DFT results

PbSi2N4 in Cc was studied in DFT (PBE), where its volume per atom equals 12.1 Å³ per atom.
Within DFT (PBE), karelianite (V2O3) is found to have a volume per atom of 9.8 Å³ per atom. Experiment gives V2O3 (R-3c) a volume of 9.86 Å³/atom (diffraction).